First-principles data

SrCaSi (Pnma), gap: HSE06, wavelength: 589, thickness: 500 by r2SCAN with independent particles and HSE06's gap, at long wavelengths → long-wavelength refractive index (IPA) 3.51, Δn(ω→0) in the IPA 0.015
vaterite-type YBO3 (C2/c) by G0W0 from r2SCAN, before the exciton → calculated QP gap E<sub>g</sub> (G₀W₀, no e–h interaction) 8.30 eV
GeBrCl (C2/m) by rev-vdW-DF2 → average volume per atom 28 A^3/atom
MgMnN<sub>2</sub> (Pnma) by r²SCAN → ρ<sub>calc</sub> 4.14 g/cc, atomisation energy per atom 4.27 eV per atom
CeOs4P12 (Im-3) by r2SCAN+rVV10 → ρ<sub>calc</sub> 8.03 g/cc, energy above the lowest-energy combination of other phases -30 meV per atom, atomisation energy per atom 5.50 eV per atom
Li<sub>3</sub>BaCd<sub>6</sub> (P6/mmm) by r²SCAN → average volume per atom 23 A^3/atom
Na<sub>3</sub>Lu<sub>4</sub>Ti<sub>2</sub>O<sub>8</sub> (R-3m) by r²SCAN → magnetic moment 0.0 μB/atom
K3OCl (R-3c) by PBE → formation energy -1.4 eV per atom
BaLa<sub>2</sub>Th<sub>2</sub>O<sub>8</sub> (R-3m) by r²SCAN → formation energy -3.8 eV per atom
HfMnP (Pnma) by r²SCAN → magnetic moment 0.7 μB/atom [expt.: saturation moment per atom 0.6667 μB (orthorhombic TiNiSi-type, 2 K, magnetometry)]
BaPbO<sub>3</sub> (Imma) by r²SCAN → ρ<sub>calc</sub> 8.26 g/cc, energy above the lowest-energy combination of other phases -30 meV per atom, atomisation energy per atom 4.59 eV per atom [expt.: BaPbO3 (perovskite, Pm-3m): density 8.3 g/cm³]
VCr<sub>2</sub>Os<sub>2</sub> (I4/mmm) by PBE → magnetic moment 0.0 μB/atom
AgAlSnS4 (Imma) by r²SCAN → ρ<sub>calc</sub> 4.39 g/cc, energy above the lowest-energy combination of other phases 17 meV per atom, atomisation energy per atom 3.79 eV per atom
Ni<sub>3</sub>Pd<sub>5</sub> (P4/mmm) by r²SCAN → average volume per atom 13 A^3/atom
β-tridymite SiO<sub>2</sub> (P6<sub>3</sub>/mmc) by PBE → calculated minimum direct energy gap 5.37 eV [expt.: SiO2 (P42/mnm): optical gap 8.75 eV (single crystal, 290 K, optical absorption threshold)]
V<sub>6</sub>GaSn (Pm-3) by PBE → formation energy -0.1 eV per atom
YBiCl<sub>6</sub> (P-3) by HSE06 → calculated minimum direct energy gap 4.80 eV
Lu<sub>2</sub>Se<sub>3</sub> (Cmcm) by r²SCAN → formation energy -2.0 eV per atom
AgHgF<sub>8</sub> (P-1) by PBE → average volume per atom 18 A^3/atom
TaReO<sub>6</sub> (R-3) by r²SCAN → shear modulus of elasticity 64 GPa, Young modulus 135 GPa
TaPb<sub>7</sub>S<sub>2</sub> (P-3m1) by r2SCAN+rVV10 → average volume per atom 27 A^3/atom
NaCu<sub>2</sub>O<sub>2</sub> (Pnma) by r²SCAN (remark: the magnetic order is undecided) → maximum local moment m<sub>max</sub> 0.60 Bohr magnetons [expt.: ordered moment 0.56 μB (orthorhombic, powder, for Cu, neutron diffraction)]
BaMnBeP<sub>2</sub> (P4<sub>2</sub>/mmc) by r²SCAN → magnetic moment 0.0 μB/atom
NdZn<sub>2</sub> (Imma) by PBEsol (remark: 4f moments left out) → magnetic moment 0.0 μB/atom [expt.: saturation moment per atom 0.607 μB (KHg2 type)]
Rh<sub>3</sub>B (Cmcm) by r²SCAN → formation energy -0.2 eV per atom
Mg<sub>3</sub>Ni<sub>2</sub>F<sub>12</sub> (R3) by r2SCAN+U → calculated minimum direct energy gap 1.51 eV
YBeSi (P6<sub>3</sub>/mmc) by r²SCAN → shear modulus of elasticity 88.8 GPa, Young modulus 205 GPa
KAuTe<sub>2</sub> (P2/c) by HSEsol → calculated bandgap 0.6 eV
ThFe<sub>2</sub>Ni<sub>3</sub> (P6/mmm) by r²SCAN → formation energy -0.2 eV per atom
BaNi<sub>12</sub>B<sub>6</sub> (R-3m) by PBE → ρ<sub>calc</sub> 7.44 g/cc, energy above the lowest-energy combination of other phases -26 meV per atom, atomisation energy per atom 5.40 eV per atom, DOS(E<sub>F</sub>) 0.51 per eV per atom
Ca<sub>2</sub>CoO<sub>4</sub> (P2<sub>1</sub>/c) by r2SCAN+U → formation energy -2.3 eV per atom
TiMn<sub>5</sub>Ga<sub>3</sub>Sn (Cm) by r2SCAN+rVV10 → maximum local moment m<sub>max</sub> 3.64 Bohr magnetons, magnetization 1.21 T, magnitude of the spin polarisation of the Fermi-level density of states 20 %, energy gain of the FM state over the most stable alternative spin configuration 55 meV per magnetic atom